Simulation summary

At the optPBE-vdW level, LaYAg2 (P4/mmm) shows a formation energy of -0.3 eV/atom. At the HSE06 level, trigonal ordered AlAs0.5Sb0.5 (P3m1) shows a formation energy of -0.4 eV/atom. According to r2SCAN, orthorhombic AlAs3Ga2 (Pmm2) has a formation energy of -0.5 eV/atom. According to r2SCAN+D3(BJ), tetragonal ordered AgBr0.5I0.5 (P4_2cm) has a formation energy of -0.4 eV/atom. According to r2SCAN, rhombohedral B3Ga4P7 (R3m) has a formation energy of -0.2 eV/atom. According to LDA, monoclinic LaS4Tl2Y (P2/m) (remark: doubtful: it includes the strain energy of another functional's geometry) has a formation energy of -1.5 eV/atom. At the PET-MAD-S 1.6+D3(BJ) (machine-learned potential) level, cubic CaGaNbOs (F-43m) shows a formation energy of -0.1 eV/atom. At the r2SCAN level, rhombohedral ordered Cd0.8Mg0.2Se0.2Te0.8 (R3m) shows a formation energy of -0.7 eV/atom. At the HSE06 level, orthorhombic AlGeSc2Si (Imm2) shows a formation energy of -0.7 eV/atom. At the MS2 level, cubic Ag3CrS4 (P-43m) (remark: doubtful: it includes the strain energy of another functional's geometry) shows a formation energy of -0.1 eV/atom. According to MACE-MPA-0+D3(BJ) (machine-learned potential), tetragonal N2OSr3Zn (P4/mmm) has a formation energy of -1.3 eV/atom. According to r2SCAN, rhombohedral Mn3Te4Zn (R3m) (remark: not the ground state) has a formation energy of -0.6 eV/atom. According to r2SCAN+rVV10, trigonal ordered Mg0.125Zn0.875S0.625Se0.375 (P3m1) has a formation energy of -1.0 eV/atom. At the PET-MAD-S 1.6+D3(BJ) (machine-learned potential) level, trigonal IPTe (P3m1) shows a formation energy of -0.1 eV/atom. At the PBEsol level, rhombohedral CGaTa2 (R3m) shows a formation energy of -0.6 eV/atom. According to PBEsol, hexagonal AgBaSn (P-6m2) has a formation energy of -0.5 eV/atom. At the LDA level, Na2SnZrSe2S2 (P2/m) shows a formation energy of -1.3 eV/atom. At the SevenNet-0 (machine-learned potential) level, cubic Cu3Pt (Pm-3m) shows a formation energy of -0.1 eV/atom. Experimentally, it has a formation enthalpy of -43.19 kJ/mol (powder, direct synthesis calorimetry). At the PET-MAD-S 1.6 (machine-learned potential) level, Mg3PdZn2 (P4/mmm) shows a formation energy of -0.3 eV/atom. At the revTPSS level, orthorhombic Cd2HgS2Te (Imm2) (remark: doubtful: it includes the strain energy of another functional's geometry) shows a formation energy of -0.3 eV/atom. According to MACE-MPA-0+D3(BJ) (machine-learned potential), trigonal Hg2MgO6Zn3 (P3m1) has a formation energy of -1.3 eV/atom. At the r2SCAN+rVV10+SOC level, tetragonal Cu2PSe4 (I-42m) shows a formation energy of -0.2 eV/atom. According to PBEsol, MgLaZn2Ga (I-4m2) has a formation energy of -0.4 eV/atom. According to PBEsol, monoclinic ordered Fe2Pt2Al0.5Ga0.5 (P2/m) has a formation energy of -0.3 eV/atom. At the PBEsol level, orthorhombic Al2GaIr (Cmcm) shows a formation energy of -0.5 eV/atom. At the LDA level, rhombohedral BiIn3Te6 (R3m) (remark: doubtful: it includes the strain energy of another functional's geometry) shows a formation energy of -0.2 eV/atom. At the HSE06+D3(BJ) level, monoclinic ordered CaI1.25Cl0.75 (Cm) shows a formation energy of -2.3 eV/atom. According to PBEsol+D3(BJ), tetragonal AuC2K (P4/mmm) has a formation energy of 0.4 eV/atom. According to LDA, SrCuCl4 (I4/mcm) (remark: not the ground state; doubtful: it includes the strain energy of another functional's geometry) has a formation energy of -1.6 eV/atom. At the HSE06 level, SnCdZn6Se8 (P-42m) shows a formation energy of -0.7 eV/atom. At the r2SCAN+D3(BJ)-ATM+SOC level, rhombohedral CsLaSeTe (R3m) shows a formation energy of -1.9 eV/atom. At the PBEsol level, monoclinic ordered Sc0.5Al0.5N (C2/m) shows a formation energy of -1.6 eV/atom.